Calculated properties

Calculations on AgIn2 [R3m] (at 1 GPa) with LDA yield a volume of 20.9 Å³/atom. Experimentally, AgIn2 (I4/mcm) at ambient pressure has a volume of 22.17 Å³/atom (diffraction).